Simulation summary

Calculations on the (041) face of orthorhombic CaAuH (space group Cmcm, #63) with r2SCAN yield a work function of 3.60 eV. With r2SCAN, we obtain for a neutral O vacancy in Sc3InO6 (space group Ia-3) a change of the net moment by a vacancy of 0.00 μB. With r2SCAN, we obtain for tetragonal MgAl2SiP4 (space group I-42m, #121) a formation energy of -0.63 eV per atom. Calculations on tetragonal SrMn2N4 (space group I422, #97) with r2SCAN yield a volume of 14.5 Å³ per atom. Calculations on NaPb2BiSe4 (space group C2/m) with r²SCAN+rVV10 yield a shear modulus of 25 GPa and a Young's modulus of 64 GPa. Calculations on rhombohedral Co10Ni3Si30 (space group R-3m, #166) with r2SCAN yield a magnetic moment of 0.00 μB per atom. With r2SCAN, we obtain for cubic MgZrRu2 (space group Fm-3m, #225) a magnetic moment of 0.00 μB per atom. With PBE0, we obtain for ThB2O5 (space group P21/c) a volume of 10.1 Å³ per atom. In the lab, ThB2O5 (C2/c) shows a volume of 12.59 Å³/atom (diffraction). Calculations on monoclinic LiCa2YMg2S6 (space group C2/m, #12) with r²SCAN+rVV10 yield a magnetic moment of 0.00 μB per atom. Calculations on the (11-22) face of hexagonal ordered Ge0.5Si0.5 (space group P-6m2, #187) with r²SCAN+rVV10 yield a surface energy of 1.42 J/m². With an optimally tuned hybrid (PBE-based, with a spin-orbit correction), we obtain for tetragonal ordered Mg0.5Cd0.5Te (space group I-42d, #122) a computed excess of the least direct gap over the band gap, by the optimally tuned hybrid of 0.00 eV. Calculations on the (11-20) face of hexagonal CuBe3AlO5 (space group P63mc, #186) with r²SCAN+U yield a surface energy of 1.51 J/m². Calculations on monoclinic CoSi3P3 (space group Cm, #8) with r2SCAN yield a magnetic moment of 0.00 μB per atom. Calculations on the (102) face of tetragonal Ba2AgGaO4 (space group P4/mmm, #123) with r2SCAN yield a surface energy of 0.82 J/m². Calculations on tetragonal HfTi2ZnGa6Al2 (space group P4/mmm, #123) with r2SCAN yield a volume of 15.6 Å³ per atom. With r2SCAN, we obtain for TlSi24As8 (space group P-3m1) a formation energy of -0.02 eV per atom.